Within PBE+D3(BJ), Mo4Se5Te3 in Pm, no. 6 is found to have a ΔEf of -0.51 eV atom⁻¹. Within DFT-PBE, RuPdTi2Ge4 in Pm (remark: doubtful: it includes the strain energy of another functional's geometry) is found to have a ΔEf of -0.35 eV atom⁻¹. GaSiGe2 in P1, no. 1 (P1 site ordering, fraction of unlike pairs = 62%) was studied in MACE-MPA-0 (machine-learned potential), where its ΔEf equals 0.21 eV atom⁻¹. HZO in I4_1/a, no. 88 was studied in optB88-vdW (remark: doubtful: it includes the strain energy of another functional's geometry), where its ΔEf equals -3.79 eV atom⁻¹. Within DFT-PBEsol, cobalt palladium silicide (Co3Pd2Si10) in C2/m, no. 12 is found to have a ΔEf of -0.48 eV atom⁻¹. Within DFT-PBEsol, Ba2HgFeS4 in P4/mmm is found to have a ΔEf of -1.16 eV atom⁻¹. Within PET-OMat-S (machine-learned potential), WMoS2Se2 in P-6m2 (remark: doubtful: it includes the strain energy of another functional's geometry) is found to have a ΔEf of -0.71 eV atom⁻¹. Al4AsSb3 in R3m, no. 160 was studied in DFT-PBE (remark: doubtful: it includes the strain energy of another functional's geometry), where its ΔEf equals -0.22 eV atom⁻¹. Pt3NiGe2Si2 in Pm, no. 6 was studied in DFT-PBEsol, where its ΔEf equals -0.60 eV atom⁻¹. the Na-Mg-Nd-Hg compound NaMgNdHg in F-43m, no. 216 was studied in SevenNet-l3i5 (machine-learned potential) (remark: not the ground state), where its ΔEf equals -0.14 eV atom⁻¹. Co4SiGe in P-6m2 was studied in DFT-PBEsol, where its ΔEf equals -0.31 eV atom⁻¹. When YTaO4 (M' monoclinic, P2/c) is measured, the formation enthalpy is -2067 kJ/mol (powder, 298 K, oxide melt solution calorimetry with literature oxide enthalpies). Within r2SCAN+rVV10, YTaO4 in P21/c (remark: doubtful: it includes the strain energy of another functional's geometry) is found to have a ΔEf of -3.63 eV atom⁻¹. Within DFT-PBE, the Ti-Mn-Bi compound Ti5Mn4Bi4 in R3m, no. 160 is found to have a ΔEf of 0.10 eV atom⁻¹. Within DFT-PBEsol, SiGeO4 in P-421m is found to have a ΔEf of -2.23 eV atom⁻¹. Measurements on Ge3N4 (phase not stated) find a formation enthalpy of -65.3 kJ/mol, or -0.0967 eV/atom (298 K). Within PET-MAD-S 1.6+D3(BJ) (machine-learned potential), γ-germanium(IV) nitride in Fd-3m, no. 227 is found to have a ΔEf of -0.15 eV atom⁻¹. Within DFT-PBE, DyVPt2 in Pnma is found to have a ΔEf of -0.76 eV atom⁻¹. Measurements on ZrN (Fm-3m) find a formation enthalpy of -355.6 kJ/mol. Within DFT-PBEsol, zirconium mononitride in P6_3/mmc, no. 194 (initial space group P-3m1) is found to have a ΔEf of -1.92 eV atom⁻¹. In2NAs in P3m1, no. 156 was studied in DFT-PBEsol, where its ΔEf equals 0.12 eV atom⁻¹. Within PET-MAD-S 1.6 (machine-learned potential), Ag2MgGeS4 in I-4, no. 82 is found to have a ΔEf of -0.67 eV atom⁻¹. Within MACE-MPA-0 (machine-learned potential), bismuth scandate in R-3c, no. 167 is found to have a ΔEf of -2.44 eV atom⁻¹. Experiment gives Ga2O3 (C2/m) a formation enthalpy of -1080 kJ/mol (298 K). Within RPBE, alpha-gallium(III) oxide in R-3c, no. 167 (remark: doubtful: it includes the strain energy of another functional's geometry) is found to have a ΔEf of -1.59 eV atom⁻¹. Within optB88-vdW, tin titanium telluride (SnTiTe4) in P-3m1, no. 164 (remark: doubtful: it includes the strain energy of another functional's geometry) is found to have a ΔEf of -0.37 eV atom⁻¹. Within rVV10, In2Ca2AsSb in P4mm is found to have a ΔEf of -0.55 eV atom⁻¹. Cd2SbVAs4 in Pmm2, no. 25 was studied in revTPSS, where its ΔEf equals 0.13 eV atom⁻¹. Cd6MgSeTe6 in Cm, no. 8 was studied in DFT-PBE, where its ΔEf equals -0.54 eV atom⁻¹. Measurements on SiC (β, cubic, F-43m) find a formation enthalpy of -65.3 kJ/mol (298 K). 18H-SiC in P3m1 was studied in PET-OMat-S+D3(BJ) (machine-learned potential), where its ΔEf equals -0.31 eV atom⁻¹. Pb3Se2Te in Immm, no. 71 was studied in PET-OMAD-S (machine-learned potential), where its ΔEf equals -0.47 eV atom⁻¹. Within DFT-r2SCAN, lanthanum hafnium tantalum oxide (LaHf2TaO8) in I-4, no. 82 is found to have a ΔEf of -3.62 eV atom⁻¹. Within DFT (LDA), LaGdB8C4 in I4/mmm, no. 139 is found to have a ΔEf of 0.03 eV atom⁻¹. Within PBE+U, vanadium iron cadmium oxide (V3Fe8CdO16) in Pmm2, no. 25 is found to have a ΔEf of -1.82 eV atom⁻¹. Within DFT (LDA), Cd3SeTe2 in I-4m2 is found to have a ΔEf of -0.35 eV atom⁻¹. Within MACE-MPA-0 (machine-learned potential), magnesium iron tin hydride (MgFeSn2H6) in Amm2, no. 38 is found to have a ΔEf of 0.21 eV atom⁻¹.